Calculated properties

Calculations on CuMg4O5 (I4/m, no. 87) with r2SCAN+rVV10 yield a volume per atom of 9.3 Å^3/atom.

With r2SCAN+rVV10, we obtain for PuO2(SO4) (P-1, no. 2) a volume per atom of 14.0 Å^3/atom.

Experimentally, Ga2O3 (C2/m) has a volume of 10.44 Å³/atom (273 K, diffraction). With r2SCAN+rVV10, we obtain for corundum-type Ga2O3 a volume per atom of 9.6 Å^3/atom.

Calculations on TiAl12 (Cmmm, no. 65) with r2SCAN yield a volume per atom of 15.8 Å^3/atom.

With r2SCAN, we obtain for EuSi62S (R3m, no. 160) a volume per atom of 20.4 Å^3/atom.

With r2SCAN+D4, we obtain for FrUO3F (Imma, no. 74) a volume per atom of 22.9 Å^3/atom.

Calculations on Co2OsGe2As4 (P21/c) with r2SCAN yield a volume per atom of 15.8 Å^3/atom.

Calculations on AuIn2AlAs2Te2 (P-4m2) with r2SCAN+rVV10 yield a volume per atom of 28.9 Å^3/atom.

With r2SCAN+rVV10, we obtain for GaAlTe2 (P-1) a volume per atom of 31.0 Å^3/atom.

With r2SCAN+rVV10, we obtain for Ca2BiI (Fd-3m) a volume per atom of 35.1 Å^3/atom.

With r2SCAN, we obtain for Au3Ti6N4 (P-31m, no. 162) a volume per atom of 12.6 Å^3/atom.

Calculations on BaTh(BO3)2 (R-3, no. 148) with r2SCAN yield a volume per atom of 15.0 Å^3/atom.

Calculations on MgZnBe2Se3S (Pm, no. 6) with r2SCAN+rVV10 yield a volume per atom of 19.7 Å^3/atom.

With r2SCAN+rVV10, we obtain for BeGa2Se4 (I-4, no. 82) a volume per atom of 22.0 Å^3/atom.

With r2SCAN, we obtain for Ru3Pt (R-3m, no. 166) (spin-restricted) a volume per atom of 14.0 Å^3/atom.

With r2SCANh, we obtain for Hf5Zr15O37S (P1, no. 1) a volume per atom of 12.3 Å^3/atom.

With r2SCAN, we obtain for Sc6SeO12 (R-3, no. 148) a volume per atom of 10.9 Å^3/atom.

Calculations on LiMgCd3InO6 (Fdd2, no. 43) with r2SCAN yield a volume per atom of 11.7 Å^3/atom.

When Sn6SiO8 (P63mc) is measured, the volume is 18.77 Å³/atom (diffraction). Calculations on Sn6SiO8 (F-43m) with HSE06 yield a volume per atom of 18.6 Å^3/atom.

With r2SCAN, we obtain for W4Mo4Re3Si22 (C2/m, no. 12) a volume per atom of 13.3 Å^3/atom.

With r2SCAN+rVV10, we obtain for Li4MgSi2 (R-3m, no. 166) a volume per atom of 14.6 Å^3/atom.

With r2SCAN, we obtain for CaSiF6 (P63/m) a volume per atom of 13.0 Å^3/atom.

Calculations on W3PoTe12O48 (P-1) with r2SCANh yield a volume per atom of 11.7 Å^3/atom.

Calculations on Li2ZnSnS4 (C2/m) with r2SCAN+rVV10 yield a volume per atom of 21.8 Å^3/atom.

Calculations on Ni2PtGa (I-4m2, no. 119) with r2SCAN yield a volume per atom of 12.5 Å^3/atom.

Calculations on Sc4Hf3O12 (R3) with r2SCAN yield a volume per atom of 11.5 Å^3/atom.

Calculations on TlBi6FeGe4Te18 (P-3m1, no. 164) with r2SCAN+rVV10 yield a volume per atom of 35.4 Å^3/atom.

With r2SCAN, we obtain for Y5Ni10Al2 (Imm2, no. 44) a volume per atom of 16.1 Å^3/atom.

With HSE06, we obtain for Mg4InPTe4 (P21, no. 4) a volume per atom of 31.9 Å^3/atom.

With HSE06, we obtain for MgVO2 (Fd-3m, no. 227) a volume per atom of 9.6 Å^3/atom.

With r2SCAN+rVV10, we obtain for TbYB4 (P6/mmm, no. 191) a volume per atom of 12.2 Å^3/atom.

Calculations on Y7InN7 (P4/mmm, no. 123) with PBEsol yield a volume per atom of 15.0 Å^3/atom.